DFT results

Compound & Space group & Case & experimental value & Method & Remark & Result \\
\hline
GeSi$_{5}$N$_{8}$ & Pm & - & - & AM05 & doubtful & m$_{e}$* 0.52 m_0 \\
AgIn$_{2}$Sn intermetallic & Cmmm & - & - & DFT (LDA) & doubtful & average Fermi velocity 9.316 10⁵ m/s \\
Fe5Co4Pd & P4/m & -1.6% uniaxial strain along [110] & - & DFT (PBEsol) & - & unit-cell parameter c 2.755 Å; crystal density 9.044 g/cc; average nearest-neighbor distance 2.420 Å; minimum first-shell distance around Pd 2.563 Å; first-shell Pd bond distance (max.) 2.949 Å; mean strain normal to the load axis 0.722 % \\
GdRu$_{2}$BGe & Cmcm & - & - & PBE+U & - & average volume per atom 16 A^3/atom \\
anti-K2NiF4-type Ca$_{4}$Sb$_{2}$O & - & (001) biaxial strain, ε = -0.8% & - & DFT (PBEsol) & - & relative change in the (001) interplanar spacing 0.484 % \\
B1 indium nitride & - & - & InN (P63mc): formation enthalpy = -4.8 kcal/mol, or -0.104 eV/atom (298 K) & DFT (PBEsol) & - & formation enthalpy 0.1 eV atom⁻¹ \\
AgAlNCl & R3m & - & - & vdW-DF-cx & doubtful & average Fermi velocity 2.283 10⁵ m/s \\
NbVO4 & Cmmm & +1.5% uniaxial strain along [001] & - & DFT (PBEsol) & - & calculated band-gap energy 0.0 eV \\
TiO2-II & Pbcn & -0.5% uniaxial strain along [001] & unstrained TiO2 (anatase, I41/amd): smallest direct gap = 3.5 eV & DFT (LDA) & - & calculated E$_{g}$^dir 2.698 eV \\
tin bismuth indium selenide SnBiInSe$_{4}$ & - & nanosheet & - & HSE03 & - & calculated band-gap energy 1.0 eV \\
niobium platinum selenide NbPtSe$_{4}$ & P2/m & - & - & GFN1-xTB (tight binding) & - & average volume per atom 18 A^3/atom \\
MoW3S8 & Imm2 & -1% biaxial strain in the (010) plane & - & r²SCAN+rVV10 & - & average volume per atom 18 A^3/atom \\
LiCuS & F-43m & - & - & PBEsol+D3(BJ) & - & bulk elastic modulus 84 GPa \\
cesium barium lead bromide Cs$_{2}$BaPbBr$_{6}$ & P4/mmm & - & - & DFT (PBE) & - & formation enthalpy -1.7 eV atom⁻¹ \\
In5AlN5P & P3m1 & - & - & MACE-MPA-0 (machine-learned potential) & - & bulk elastic modulus 109 GPa \\
NiAgCu$_{2}$ intermetallic & R3m & - & - & EAM (force field) & - & bulk elastic modulus 117 GPa \\
WMoGeSi$_{3}$ & P4mm & (001) biaxial strain, ε = +2% & - & DFT (LDA) & - & average volume per atom 14 A^3/atom \\
rock-salt LaS & Fm-3m & - & volume = 24.24 Å³/atom (diffraction) & DFT (PBE) & - & average volume per atom 25 A^3/atom \\
barium zirconium titanium oxide Ba$_{2}$ZrTiO$_{6}$ & Fm$\bar{3}$m & (110) biaxial strain, ε = +1.6% & unstrained Ba2ZrTiO6 (alloy, Pm-3m): band gap = 3.3 eV (diffuse reflectance) & hybrid DFT (HSE06) & - & calculated band-gap energy 3.7 eV \\
indium aluminum arsenide In$_{3}$AlAs$_{4}$ & Cc & - & - & DFT (r2SCAN) & - & formation enthalpy -0.4 eV atom⁻¹ \\
Cs4PbBr6 & R-3c & on the lattice of Cs4PbI6 & - & PW91 & - & calculated E$_{g}$^dir 3.766 eV \\
hafnium titanium tin sulfide Hf$_{2}$TiSnS$_{8}$ & - & nanosheet, uniaxial strain ε$_{yy}$ = +0.5%, y in-plane and ⊥ shortest lattice vector & - & DFT (PBEsol) & doubtful: the differences between the cells may be largely numerical noise or rounding & m$_{e}$* 0.34 m_0 \\
strontium manganese iron oxide Sr$_{2}$MnFeO$_{6}$ & P4/mmm & - & - & DFT (r2SCAN) & - & D(E) averaged from about 0.2 eV below to about 0.2 eV above E$_{F}$ 0.088 states/eV per atom; spin polarisation near the Fermi level 66.35 %; max. atomic spin moment m$_{s}$ 3.283 Bohr magnetons \\
cadmium magnesium sulfide CdMgS$_{2}$ & P3m1 & - & - & PET-MAD-S 1.6 (machine-learned potential) & - & average volume per atom 24 A^3/atom \\
PtTe$_{2}$ (platinum ditelluride) & - & nanosheet, under an in-plane biaxial strain of +4% & - & DFT (PBEsol) & - & E$_{vac}$ − E$_{VBM}$ 4.8 eV \\
W$_{4}$S$_{5}$Se$_{3}$ & Pm & - & - & GW (G₀W₀@PBE) & - & calculated band-gap energy 1.2 eV \\
GaAlNP & Pmm2 & -2% biaxial strain in the (001) plane & - & DFT (PBEsol) & - & average volume per atom 15 A^3/atom \\
cubic dititanium carbide & - & - & - & DFT (PBEsol) & - & average volume per atom 13 A^3/atom \\
LiNbO3 & P4/mbm & - & LiNbO3 (R3c): smallest direct gap = 4.12 eV (optical absorption) & DFT (r2SCAN) & - & calculated E$_{g}$^dir 2.433 eV \\
calcium tin lead oxide Ca$_{6}$SnPbO$_{2}$ & Fm$\bar{3}$m & - & - & DFT (PBE) & - & bulk elastic modulus 53 GPa \\
MoSeTe & P$\bar{6}$m2 & (0001) biaxial strain, ε = +0.5% & - & PBE+D3(BJ) & doubtful & hole effective mass (harmonic mean over directions) 1.034 m_0 \\
zirconium hafnium oxide Zr$_{3}$HfO$_{8}$ & Pmm2 & uniaxial [001] strain of +3% & - & HSE06@PBE & - & calculated E$_{g}$^dir 6.333 eV \\